The (0001) facet of ilmenite-type nickel titanium trioxide (18.1 Å thick film) was studied in SevenNet-l3i5 (machine-learned potential), where its surface energy per unit area equals 1.69 J m-2.
A sheet of tin(II) oxide (Pmn2_1) (4 ML) was studied in r2SCAN, where its E_vac − E_CBM equals 3.27 eV. In experiments on SnO (P4/nmm), the electron affinity is 3.8 eV (printed film about 4 nm thick, UPS).
Within PBEsol, the (110) facet of LiAg2Cd (Fm-3m) (9.1 Å thick film) is found to have a mean NN distance of 2.771 Å, a film thickness t from the outermost nuclear positions of 7.649 Å and a minimum distance between any two atoms of 2.765 Å.
Within PBEsol, the (10-10) facet of MnPdGe (P-62m) (16.2 Å thick film) is found to have a mean NN distance of 2.537 Å, a film thickness t from the outermost nuclear positions of 14.44 Å and a minimum distance between any two atoms of 2.425 Å.
N substituting for O (site 3 of 5) in Zn2VAsO7 (Cm) (1 in 21) was studied in PBEsol, where its energy of substitution equals 4.72 eV.
The (11-20) facet of ordered GaP0.5As0.5 (P3m1) (7.8 Å thick film) was studied in PBE, where its calculated energy gap equals 1.57 eV. Experimentally, bulk GaP0.5As0.5 (alloy, F-43m) has a band gap of 2.0 eV (300 K).
Within PBEsol, the (110) facet of L10 NiPt (P4/mmm) (5.7 Å thick film) is found to have a surface energy per unit area of 2.46 J m-2.
Substitutional lead on the yttrium site (Pb_Y) in YScInN3 (P3m1) (1 of 4 replaced) was studied in PBEsol, where its unit-cell edge length a equals 3.323 Å, its unit-cell edge length c equals 8.027 Å, its average distance from the dopant site to its 6 nearest neighbors equals 2.453 Å and its relative change in volume per atom equals 1.016 %.